GFN1-xTB (tight binding) run on rock-salt TiN in Fm-3m, +0.5% uniaxial strain along [001] finished: lowest optical phonon at the zone centre (negative if imaginary) = 270.3 cm⁻¹
PET-OMat-S (machine-learned potential) run on SnVGe₂ in P4̄m2 (remark: without LO-TO splitting) finished: highest zone-center phonon frequency = 291 cm⁻¹
r²SCAN run on Ru₃PtNi₃Ge₄ in P3m1 finished: density of states within about 0.4 eV of the Fermi level = 0.671 states/eV per atom
DFT-LDA run on PtSe in P4₂/m finished: calculated band gap = 0.0 eV
PBE+U run on Ba₂YMn₃O₈ in P4/mmm finished: lattice constant a = 3.960 Å, lattice constant c = 11.84 Å
r2SCAN+rVV10 run on MgTi₂O₅ in Cmc2₁ (remark: doubtful: it includes the strain energy of another functional's geometry) finished: energy relative to the Cmcm structure = 21.25 meV/atom
WC run on ordered GeS₀.₅Se₀.₅ in P4/mmm finished: calculated band gap = 0.0 eV [observed: GeS0.5Se0.5 (alloy, Pnma): band gap 1.28 eV (optical absorption)]
optB88-vdW run on Co₂Cu₂Al in Imm2, -1.5% [100] uniaxial strain finished: net magnetic moment = 0.5 μB per atom
GGA-PBE run on VNbO₅ in Pm, (001) biaxial strain, ε = +0.8% (remark: doubtful) finished: mean electron effective mass = 1.01 electron masses
MACE-MPA-0 (machine-learned potential) run on ZrAl in P4/mmm, -0.8% [001] uniaxial strain finished: energy relative to the unstrained cell = 0.526 meV/atom, uniaxial stress, positive in tension = -1.105 GPa
optB88-vdW run on Cs₂SBrF₆ in Fm3̄m finished: density of states within about 0.2 eV of the Fermi level = 0.379 states/eV per atom
GGA-PBEsol run on PbCdTe2O6 in Pm finished: hole mass (harmonic mean over directions) = 0.672 m_e